Calculated properties

Within r2SCAN+D3(BJ)-ATM, Lu1 Na1 O6 Sb2 (No. 146) (keeping the NaLuBi₂O₆ lattice) (remark: without LO-TO splitting) is found to have a highest-frequency Γ mode without LO–TO splitting of 657 cm-1.
Li2 Mg1 Sn1 Te4 (No. 10) was studied in r2SCAN, where its lowest q = 0 optical phonon frequency ν_opt (minus sign if imaginary) equals 37.65 cm-1.
In2 O7 Ti2 (No. 12) was studied in r2SCAN+D3(BJ)-ATM, where its E_f equals -2.64 eV/atom.
Within PBEsol, Ta2W2MoN5 (P3m1) (remark: without LO-TO splitting) is found to have a highest-frequency Γ mode without LO–TO splitting of 572 cm-1.
zinc-blende CdTe (F-43m) was studied in bond-order (force field), where its average volume per atom equals 34.1 Å³/atom. Experiment gives it a volume of 34.01 Å³/atom (diffraction).
Within PBEsol, ordered Cd₀.₂Mg₀.₈O (No. 119) (under +2.25% shear between [001] and [100]) is found to have a calculated minimum direct band gap of 1.803 eV.
N4 Nb3 Ru1 (No. 164) was studied in PBEsol, where its electrical resistivity at 300 K equals 74.9 micro-ohm cm.
Al1 Au1 Cu1 Hf1 (No. 216) (keeping the HfIrCuAl lattice) was studied in r2SCAN, where its D(E) averaged from about 0.2 eV below to about 0.2 eV above EF equals 0.288 states/eV per atom, its average vF equals 7.794 10⁵ m/s, its polarization-averaged intraband plasma energy equals 5.732 eV and its directionally averaged resistivity–mean free path product equals 12.73 10⁻¹⁶ Ω m².
Zr4Au (I4/mmm) was studied in EAM (force field), where its bulk modulus equals 102 GPa.
Within MACE-MPA-0 (machine-learned potential), Ga1 Pd1 Y2 (No. 38) is found to have a bulk modulus of 66 GPa.
Within PBEsol+D3(BJ), ordered In₀.₂₅Al₀.₇₅N (No. 156) (uniaxial strain ε = +2% along [0001]) is found to have a calculated VBM–CBM gap of 1.19 eV.
C15 HfNi₂ (No. 227) was studied in HSE12s, where its average volume per atom equals 13.5 Å³/atom. As measured, it has a volume of 13.72 Å³/atom (diffraction).
Within r2SCAN+D3(BJ)-ATM, Ba3 O1 S3 Se1 Si1 (No. 160) is found to have an average volume per atom of 28.4 Å³/atom.
ordered Cs₀.₅Rb₀.₅CuBr₀.₅Cl₁.₅ (No. 8) was studied in PET-MAD-S 1.6 (machine-learned potential), where its bulk modulus equals 24 GPa.
Within PBEsol on HSE06 bands+SOC, γ-P₃N₅ (uniaxial strain ε = -1% along [100]) is found to have a longitudinal hole mobility μh (along the stress, T = 300 K) of 15.50 cm²/Vs.
Within r2SCAN, Ba1 N2 Si1 (No. 122) is found to have a cell length a of 5.526 Å, a cell parameter along the c axis of 7.564 Å, a mass per unit volume of 5.563 g/cm3, a nearest-neighbor distance averaged over all atoms of 2.014 Å, a shortest Ba–X distance (X in the first shell) of 2.822 Å and a distance from Ba to its farthest first-shell neighbor of 2.822 Å.